DFT results

Si2N2O in Cmc21, -4.5% biaxial strain in the (001) plane, other dimensions held / DFT-PBEsol / softest optical mode frequency at q = 0 (negative if unstable) 204.9 1/cm / average electronic part of the relative permittivity 3.528 / direction-averaged n(0) 1.878 [measured: unstrained Si2N2O (Cmc21): refractive index = 1.74 (at 589 nm, least principal value)]
NbS₈Sn₂W in Pmm2 / PBE+D3(BJ) / enthalpy of formation -0.51 eV atom⁻¹
L10 AuCu in P4/mmm, -2% biaxial strain in the (001) plane / PET-OMat-S (machine-learned potential) / softest optical mode frequency at q = 0 (negative if unstable) 139.1 1/cm
TaNbSe2S2I4, sheet, +1.5% uniaxial strain in its plane, at right angles to a shortest lattice vector / HSE06@PBE / calculated VBM–CBM gap 2.17 eV
Te in C2/m, at 4 GPa / AM05 / cell volume per atom 27.5 A^3/atom [measured: Te (P3121) at ambient pressure: volume = 33.99 Å³/atom (diffraction)]
Cl₂S₃ in P2₁/c / PBE+D3(BJ) (remark: doubtful) / average electron effective mass 0.92 m_0
IrNiRuTi in P4mm, on the lattice of TiRuNiAl / DFT-PBEsol / density of states N(E) averaged over approximately E_F ± 0.2 eV 0.852 states/eV per atom / average Fermi velocity 2.622 10⁵ m/s
As₂Ca₄S in P3m1 / DFT-PBEsol / softest optical mode frequency at q = 0 (negative if unstable) -65.46 1/cm